When Ti5NbCo4 in P4/mmm is calculated with PBEsol, the cell volume per atom is 13.5 Å3/atom. When FeRhPd in P4/nmm is calculated with PBEsol, the cell volume per atom is 13.2 Å3/atom. When CsZnCd3PAs2 in Fmmm is calculated with SevenNet-l3i5 (machine-learned potential), the cell volume per atom is 27.0 Å3/atom. We ran PBEsol on H3InNF3 in Aem2 and found that its cell volume per atom is 10.9 Å3/atom. When TiVPt6 in P4/mmm is calculated with MACE-MPA-0 (machine-learned potential), the cell volume per atom is 15.2 Å3/atom. When BaTiH4 in R-3m is calculated with PBEsol, the cell volume per atom is 11.2 Å3/atom. We ran HSE06 on Hf6AlInP2 in Amm2 and found that its cell volume per atom is 20.3 Å3/atom. We ran PBEsol on Ga3Al2P4Sb in Cm and found that its cell volume per atom is 21.7 Å3/atom. When MgCdTeS in Cm is calculated with MACE-MPA-0+D3(BJ) (machine-learned potential), the cell volume per atom is 28.7 Å3/atom. In experiments on BiInO3 (Pna21), the volume is 13.99 Å³/atom (diffraction). We ran MACE-MPA-0 (machine-learned potential) on perovskite BiInO3 in Pna2_1 and found that its cell volume per atom is 14.6 Å3/atom. When MnAlGe (P4/nmm) is measured, the volume is 15.15 Å³/atom (diffraction). We ran SOGGA on Cu2Sb-type MnAlGe in P4/nmm and found that its cell volume per atom is 14.3 Å3/atom. We ran PET-OMat-S (machine-learned potential) on Cu2Al in I4_1/amd and found that its cell volume per atom is 12.7 Å3/atom. When ZrIr (Pm-3m) is measured, the volume is 18.26 Å³/atom (diffraction). We ran PET-MAD-S 1.6 (machine-learned potential) on ZrIr in Cmcm and found that its cell volume per atom is 18.4 Å3/atom. When Mn3V9Si4 in Pm-3m is calculated with r2SCAN (remark: doubtful), the cell volume per atom is 12.5 Å3/atom. When Hf3Ta2S6Se4 in Cm is calculated with rev-vdW-DF2, the cell volume per atom is 21.9 Å3/atom. When HfAuN in Pmmn is calculated with PET-OMat-S (machine-learned potential) (remark: doubtful), the cell volume per atom is 16.4 Å3/atom. We ran PBEsol on Sc4FeGa in C2/c and found that its cell volume per atom is 19.8 Å3/atom. When HfZr2Ga2 in P4/mbm is calculated with r2SCAN, the cell volume per atom is 19.7 Å3/atom. In the lab, NdSBr (P21/c) shows a volume of 27.81 Å³/atom (diffraction). When NdSBr in P2_1/c is calculated with PBEsol, the cell volume per atom is 26.9 Å3/atom. We ran r2SCAN on TiV2Mn in Immm and found that its cell volume per atom is 13.2 Å3/atom. As measured, Ta3Au (Pm-3n) has a volume of 17.78 Å³/atom (diffraction). We ran PET-OMAD-S (machine-learned potential) on A15 Ta3Au in Pm-3n and found that its cell volume per atom is 17.3 Å3/atom. We ran PET-MAD-S 1.6+D3(BJ) (machine-learned potential) on HgZn3S3Se in R3m and found that its cell volume per atom is 21.5 Å3/atom. As measured, MgTe (P63mc) has a volume of 33.00 Å³/atom (diffraction). When MgTe in P4_2/mnm is calculated with revTPSS, the cell volume per atom is 35.6 Å3/atom. When ordered SnS1.5Se0.5 in C2/m is calculated with r2SCAN+D3(BJ), the cell volume per atom is 23.9 Å3/atom.